At the HSEsol level, orthorhombic BaZnS$_{2}$ (Pnma, #62) shows an average volume per atom of 24.1 Å³/atom.
According to DFT-r2SCAN, BaPd2In2 (P4/nmm) has an average volume per atom of 24.8 Å³/atom.
At the DFT-r2SCAN level, triclinic Cu$_{2}$ZnGeTeS$_{3}$ (P1, #1) shows an average volume per atom of 20.5 Å³/atom.
At the DFT-HSE06 level, orthorhombic SrW$_{2}$O$_{6}$ (Pnma, #62) shows an average volume per atom of 13.2 Å³/atom.
According to DFT-r2SCAN, rhombohedral Ti$_{3}$MoNi (R3m, #160) has an average volume per atom of 15.0 Å³/atom.
At the r²SCAN+rVV10 level, tetragonal BiOS (I4/mmm, #139) shows an average volume per atom of 18.6 Å³/atom.
At the r²SCAN+rVV10 level, monoclinic Tm$_{2}$MgTiO$_{6}$ (P2$_{1}$/c, #14) shows an average volume per atom of 10.8 Å³/atom.
At the DFT-r2SCAN level, double perovskite Ca$_{2}$AlTaO$_{6}$ shows an average volume per atom of 11.1 Å³/atom.
According to DFT-r2SCAN, tetragonal spinel Cu$_{2}$GeO$_{4}$ has an average volume per atom of 10.8 Å³/atom.
At the DFT-r2SCAN level, monoclinic Pd$_{4}$Cu$_{3}$ (C2/m, #12) shows an average volume per atom of 13.6 Å³/atom.
According to r²SCAN+U, orthorhombic chromium dioxide (Pnma, #62) has an average volume per atom of 10.4 Å³/atom. As measured, CrO2 (P42/mnm) has a volume of 9.50 Å³/atom (diffraction).
According to r²SCAN+rVV10, monoclinic Ta$_{3}$NbV$_{4}$O$_{20}$ (Pm, #6) has an average volume per atom of 16.4 Å³/atom.
At the DFT-r2SCAN level, TeSO5 (P-1) shows an average volume per atom of 13.8 Å³/atom.
At the HSEsol level, HgBeS2 (I-42d) shows an average volume per atom of 18.6 Å³/atom.
According to DFT-r2SCAN, monoclinic Ca$_{2}$Hf$_{3}$O$_{8}$ (C2/m, #12) has an average volume per atom of 14.1 Å³/atom.
At the r²SCANh level, monoclinic NaCaTiTaO$_{6}$ (Pc, #7) shows an average volume per atom of 11.3 Å³/atom.
At the DFT-HSE06 level, GdV2O4 (Pnma) shows an average volume per atom of 11.0 Å³/atom.
According to DFT-r2SCAN, hexagonal MgHgIn (P$\bar{6}$2m, #189) has an average volume per atom of 22.7 Å³/atom.
At the r²SCAN+U level, monoclinic Gd$_{2}$Ni$_{2}$O$_{5}$ (Cc, #9) shows an average volume per atom of 12.9 Å³/atom.
At the PBE0 level, pyrochlore yttrium hafnate shows an average volume per atom of 13.0 Å³/atom.
At the r²SCAN+rVV10 level, hexagonal Sb$_{2}$Te shows an average volume per atom of 31.8 Å³/atom.
At the optB86b-vdW level, Bi3Se4 (R-3m) shows an average volume per atom of 29.0 Å³/atom. When it is measured, the volume is 29.67 Å³/atom (diffraction).
According to r²SCAN+rVV10, perovskite TmRhO$_{3}$ has an average volume per atom of 10.9 Å³/atom.
According to DFT-r2SCAN, monoclinic Li$_{6}$Mg$_{3}$Tl (P2$_{1}$/m, #11) has an average volume per atom of 19.7 Å³/atom.